First-principles data

* Cs8SeSTe2 in P2/m, #10: HSE06 formation energy from the elements -1.1 eV/atom
* InGaSeTe in P-6m2: r²SCAN+D3(BJ) mh* (harmonic average over directions) 0.356 m0
* Sn2WSe4Te2 in P3m1, #156: HSE06 (remark: doubtful: it includes the strain energy of another functional's geometry) formation energy from the elements -0.1 eV/atom
* Pb2Mg2SSe3 in P4mm, #99, at 4.5 GPa: PBEsol theoretical VBM–CBM gap 0.7 eV
* In-Bi compound InBi in P4/nmm, #129, -1.2% biaxial strain in the (100) plane: r2SCAN (remark: doubtful) DOS near EF (about ±0.2 eV) 0.236 states/eV per atom, Fermi-surface average of vF 6.188 10⁵ m/s, ΔE vs. the undeformed cell 0.764 meV per atom
* Co-Cu-In compound Co2CuIn4 in C2/m, #12: HSE12s magnetic moment 0.5 μ_B/atom
* Co-Ni-Pt-Cu compound Co2Ni3Pt5Cu6 in P1, #1, P1 order with 62% unlike pairs: BEEF-vdW DOS near EF (about ±0.4 eV) 0.965 states/eV per atom, spin polarisation of the electronic states near the Fermi level -44.15 %, maximum site-projected spin moment 1.769 μ_B
* Ga5Al3Bi8 in Amm2: PET-OMAD-S (machine-learned potential) shear modulus (VRH average) 18.18 GPa, aggregate Young's modulus Y (VRH) 47.41 GPa, VRH Poisson's ratio 0.304, longitudinal wave speed cL in a polycrystal 3.070 km s⁻¹, transverse wave speed cT in a polycrystalline solid 1.629 km s⁻¹, Debye temperature from elastic constants 171.0 K
* CO2 in Cmce, #64: G0W0+BSE Eb (lowest direct exciton) 4.803 eV, refractive index at λ = 589 nm from the Bethe–Salpeter equation 1.486 [experimental value: CO2 (solid, Pa-3): refractive index = 1.41 (at 589 nm)]
* tantalum selenide (Ta2Se) in P4/nmm, #129, -3% biaxial strain in the (001) plane, other dimensions held: HSE06+D3(BJ) theoretical VBM–CBM gap 0.0 eV [experimental value: unstrained Ta2Se (P4/nmm): band gap = 0 eV (a metal, no gap)]
* Mg2Ge2P3As in C2: LDA formation energy from the elements -0.3 eV/atom
* C5As4 in R3c, #161, at 2 GPa: MN12-SX theoretical VBM–CBM gap 0.0 eV
* silver indium antimonide (Ag8In3Sb) in R3m, #160: r2SCAN D_calc 9.098 g cm⁻³, avg. NN distance rNN 2.929 angstrom, mean distance d_avg of the 16 nearest atoms from the Sb site 3.300 angstrom
* indium sulfide (In3S4) in C2/m, #12: LDA formation energy from the elements -0.6 eV/atom
* In2B2NAs3 in Amm2, #38, at 3 GPa: r2SCAN length of lattice vector a 2.740 angstrom, lattice parameter b 7.240 angstrom, unit-cell parameter c 13.78 angstrom, D_calc 5.952 g cm⁻³, avg. NN distance rNN 2.027 angstrom, shortest N–neighbor distance in the first coordination shell 1.491 angstrom
* CuAgHgSiS4 in I-4, #82: HSE06 theoretical minimum direct band gap 1.579 eV
* Ti2Mo2CN in Imm2, #44, -3% biaxial strain in the (100) plane: PET-MAD-S 1.6 (machine-learned potential) ΔE vs. the undeformed cell 28.57 meV per atom, average in-plane stress (tensile positive) -12.96 GPa
* HfCoGa2 in Cmcm, +1% biaxial strain in the (100) plane: r2SCAN DOS near EF (about ±0.2 eV) 0.405 states/eV per atom, ΔE vs. the undeformed cell 1.971 meV per atom, average in-plane stress (tensile positive) 2.177 GPa
* BeO in P42/mnm, +0.5% biaxial strain in the (001) plane: PBEsol ΔE vs. the undeformed cell 0.373 meV per atom, average in-plane stress (tensile positive) 2.027 GPa
* WSiC2 in P63mc, #186: SCAN formation energy from the elements 0.3 eV/atom
* C6H8Cl2N2Ni in P2/c, #13: rVV10 theoretical minimum direct band gap 0.659 eV
* SrTaNO2 in Pmc21, #26, -2% uniaxial strain along [010]: HSE06 mean atomic volume 13 Å3/atom
* titanium tantalum carbide (Ti3TaC3) in Cmcm, #63: MACE-MPA-0 (machine-learned potential) (remark: without LO-TO splitting) highest Γ-point phonon frequency 661 1/cm
* Mg-Sc-Ti-Co compound MgScTi4Co6 in I4/mmm, #139, at 10 GPa: r2SCAN DOS near EF (about ±0.4 eV) 0.386 states/eV per atom, spin polarisation of the electronic states near the Fermi level 71.57 %, maximum site-projected spin moment 1.069 μ_B